First-principles data

vdW-DF3-opt1 gives the (010) facet of SrCF (C2/m, No. 12) (6.1 Å film) a computed band gap of 3.2 eV.
HSE12 predicts that a (101)-oriented film of PtIn2 (about 11 Å thick, with Al for the outermost In) has a computed band gap of 0.0 eV.
HSE06 hybrid DFT predicts that the (100) facet of In5P3As2 (C2, No. 5) (18.8 Å film) has a computed band gap of 1.3 eV. In the lab, In5P3As2 (alloy, F-43m) shows a band gap of 0.93 eV (film, 4 K, photoluminescence).
r2SCAN meta-GGA gives the (100) facet of CsGaBr4 (Pnma, No. 62) (12.2 Å film) a computed band gap of 4.0 eV.
DFT (PBEsol) predicts that Y3Cu2Pd2Ga4 (Cm, No. 8) has a computed band gap of 0.0 eV.
HSE06 hybrid DFT gives the (11-20) facet of Cd3Zn2S2Te3 (R3m, No. 160) (4.3 Å film) a computed band gap of 3.1 eV.
r²SCAN+SOC predicts that the (110) facet of Y5PdTe4 (I4/m, No. 87) (13.4 Å film) has a computed band gap of 0.0 eV.
HSE12 predicts that a (100)-oriented film of BaPtAuBi2 (about 10 Å thick (on the ordered crystal's own axes)) has a computed band gap of 0.0 eV.
r²SCAN+D3(BJ) predicts that a two-dimensional crystal of HfZrSnS6 (R3, No. 146) (1 layer) has a computed band gap of 1.1 eV.
r²SCAN+D3(BJ)-ATM gives TiAg2Cu3Al4 (Cm, No. 8) a computed band gap of 0.0 eV.
HSE06 hybrid DFT predicts that Sr2PdAl (R3m, No. 160) has a computed band gap of 0.0 eV.
SCAN+rVV10 predicts that Te2AsPS (C2/m, No. 12) has a computed band gap of 0.6 eV.
r2SCAN meta-GGA gives BaMgGe (Pnma, No. 62) a computed band gap of 0.3 eV.
r2SCAN meta-GGA gives the (110) surface of In3As2Sb (Cmc21) (4.3 Å film) a computed band gap of 2.0 eV.
BLYP gives Ir2Co (C2/m, No. 12) a computed band gap of 0.0 eV.
AM05 predicts that SrNiSi2 (P21/m, No. 11) has a computed band gap of 0.0 eV.
HSE06+D3(BJ) predicts that Pd2Se3S (P-3m1) has a computed band gap of 0.0 eV.
r²SCAN+D3(BJ)-ATM predicts that the (11-20) surface of SrUO4 (R-3m) (3.9 Å film) has a computed band gap of 2.4 eV.
HISS predicts that the (010) facet of Cs2BaI4 (C2/m, No. 12) (7.6 Å film) has a computed band gap of 4.2 eV.
HISS predicts that the (11-20) surface of Al5PSb4 (R3m) (4.3 Å film) has a computed band gap of 2.4 eV.
HSE06 hybrid DFT predicts that the (110) surface of Pt5PdZn4 (P4/mmm) (7.9 Å film) has a computed band gap of 0.0 eV.
HSE06 hybrid DFT predicts that the (100) facet of AuCu2Zn (I-4m2, No. 119) (7.5 Å film) has a computed band gap of 0.0 eV.
r²SCAN+rVV10 gives the (10-10) facet of Sr2Mg6Sn3 (P-62m, No. 189) (7.5 Å film) a computed band gap of 0.0 eV.
r2SCAN meta-GGA predicts that the (100) facet of Hf3NbCN2 (I4mm, No. 107) (4.5 Å film) has a computed band gap of 0.0 eV.